DFT results

When SnGaZr6 [P-6m2, hexagonal] (ε_biax = -1% in the (0001) plane) is calculated with DFT (PBE), the volume is 21 Å³ per atom.

When ordered In0.75Ga0.25Te0.5Se0.5 [F222, orthorhombic] is calculated with MACE-MPA-0 (machine-learned potential), the volume is 31 Å³ per atom.

When Na6NBi [P-6m2, hexagonal] is calculated with DFT (PBEsol), the volume is 24 Å³ per atom.

When PdIrGeSi [Pm, monoclinic] (ε_biax = +2.4% in the (100) plane) is calculated with DFT-LDA, the volume is 15 Å³ per atom.

We ran DFT (PBEsol) on NiCu2 [Immm] and found that its volume is 11 Å³ per atom.

We ran DFT (PBE) on BiInPt6 [P4/mmm, tetragonal] (+1.5% strain applied along the [001] axis) and found that its volume is 17 Å³ per atom.

We ran DFT (PBEsol) on NiO [P4_2/mmc, tetragonal] (-1% strain applied along the [100] axis) and found that its volume is 10 Å³ per atom. In experiments on unstrained NiO (Fm-3m), the volume is 9.08 Å³/atom (diffraction).

When 3R-MoSe2 [R3m] (+0.5% biaxial strain in the (0001) plane) is calculated with rev-vdW-DF2, the volume is 21 Å³ per atom.

We ran DFT (PBEsol) on AuNaH2O2 [Pm, monoclinic] (at a pressure of 12 GPa) (remark: doubtful: the cell's symmetry or starting geometry may have kept it from a lower structure) and found that its volume is 9 Å³ per atom.

We ran PW91 on Ni2PdPtSi4 [Pm, monoclinic] (ε_biax = -1% in the (010) plane) and found that its volume is 14 Å³ per atom.

When Zr2HfGeO8 [Pmm2, orthorhombic] is calculated with DFT (PBEsol), the volume is 11 Å³ per atom.

We ran DFT (PBE) on InGaPAs [I212121] (-0.5% uniaxial strain along [010]) and found that its volume is 25 Å³ per atom.

When InTe [P6_3/mmc, hexagonal] (+1.5% strain applied along the [11-20] axis) is calculated with r2SCAN+rVV10, the volume is 36 Å³ per atom. Experiment gives unstrained InTe (Fm-3m) a volume of 29.22 Å³/atom (diffraction).

We ran r2SCAN meta-GGA on VTiHfN3 [P3m1, trigonal] and found that its volume is 10 Å³ per atom.

We ran PET-OMat-S (machine-learned potential) on MgZnSeTe [Pmm2] and found that its volume is 29 Å³ per atom.

We ran DFT (PBEsol) on Ta2O5 [I4/mmm, tetragonal] and found that its volume is 19 Å³ per atom. As measured, Ta2O5 (Pmmm) has a volume of 12.73 Å³/atom (diffraction).

When CoCu [C2/m] (+0.8% uniaxial strain along [100]) is calculated with MEAM (force field), the volume is 12 Å³ per atom.

We ran DFT (PBE) on HgSiO3 [C2/m, monoclinic] and found that its volume is 12 Å³ per atom.

When NbW6 [C2/m] (+2% biaxial strain in the (001) plane) is calculated with DFT (PBE), the volume is 17 Å³ per atom.

We ran DFT (PBEsol) on zinc-blende GaSb [F-43m, cubic] and found that its volume is 29 Å³ per atom.

We ran DFT (PBE) on delta-MoN [P63mc] (+2.25% uniaxial strain along [0001]) and found that its volume is 10 Å³ per atom. In the lab, unstrained MoN (P63mc) shows a volume of 10.01 Å³/atom (diffraction).

When LiAgSbNbO6 [R3, rhombohedral] is calculated with SevenNet-l3i5+D3(BJ) (machine-learned potential), the volume is 12 Å³ per atom.

When AlScGa2O6 [P4/mmm, tetragonal] is calculated with DFT (PBE), the volume is 12 Å³ per atom.

We ran DFT (PBEsol) on NbN [I41md] and found that its volume is 11 Å³ per atom. Experiment gives NbN (Fm-3m) a volume of 10.57 Å³/atom (diffraction).